Formula & Space group & Case & Theory & Remark & Result & experiment \\
\hline
Al₄GaAsSb₄ & Cm, No. 8 & - & PET-OMAD-S (machine-learned potential) & - & average volume per atom 27.7 Å3/atom & - \\
WMo & Imma & (001) surface, 4.5 Å film & r2SCAN & - & electron work function 4.52 eV & - \\
NbMoS₄ & P6̄m2, No. 187 & neutral Mo antisite on the Nb site, 24 atoms per supercell, pure elements as reference & PET-OMat-S (machine-learned potential) & doubtful: it includes the strain energy of another functional's geometry & defect formation energy 0.23 eV & - \\
Zn3Ga2O6 & R3m & - & PBE & - & calculated widest band gap in the vicinity of the Fermi level 0.879 eV; calculated energy separation between the highest filled and lowest empty states 0.879 eV & - \\
Si₂C₃ & - & slab cut parallel to the (001) plane, about 8 Å thick, with germanium in place of the outermost silicon & PBEsol & - & average distance from each atom to its closest neighbor 1.660 Å; thickness d from the bottommost to the topmost atom 8.704 Å; substituent–host NN distance in the slab 2.234 Å & - \\
L10 PdZn & P4/mmm, No. 123 & (101) face, 4.4 Å thick layer & PBE & - & electron work function 4.54 eV & - \\
Al₂InP₂As & Cm, No. 8 & - & PBE+D3 & - & harmonic mean of the directional hole effective masses 0.254 m₀; energy of mixing ΔE_mix (reference states: In₃P₂As and Al₃P₂As, both in space group Cm) 14.34 meV/atom & - \\
γ-MoC & - & (112̄0) face, 8.7 Å thick layer & PBEsol & - & electron work function 4.32 eV & MoC (phase not stated): work function = 3.8 eV \\
CoNi & R3̄m, No. 166 & (101̄0) face, 5.6 Å thick layer & optB88-vdW & - & calculated electronic band gap 0.00 eV & - \\
TaW2CN2 & Amm2 & - & MACE-MPA-0 (machine-learned potential) & - & lowest q = 0 optical phonon frequency ν_opt (minus sign if imaginary) 107.5 cm⁻¹ & - \\
rock-salt PbSe & Fm-3m & (110) surface, 8.7 Å film & PBE & doubtful: it includes the strain energy of another functional's geometry & specific surface energy 0.26 J m-2 & - \\
L12 LaPb₃ & - & - & PBE & - & ΔH_f -0.45 eV/atom & formation enthalpy = -229.3 kJ/mol (300 K, direct isoperibol calorimetry) \\
PbSn3O4 & Amm2 & sheet, 2 layers & SevenNet-0+D3(BJ) (machine-learned potential) & - & cleaving energy 0.49 J m-2 & - \\
Cd₂ZnSTe₂ & P3m1, No. 156 & (112̄0) face, 6.5 Å thick layer & HSE06@PBE & - & E_vac − E_VBM 5.88 eV & - \\
TiPd2Ag & Pmmn & - & MACE-MPA-0 (machine-learned potential) & - & lowest q = 0 optical phonon frequency ν_opt (minus sign if imaginary) 88.05 cm⁻¹ & - \\
NiAl & - & (110) film, about 8 Å thick, with Si for the outermost Al & PBEsol & - & electron work function 5.04 eV & - \\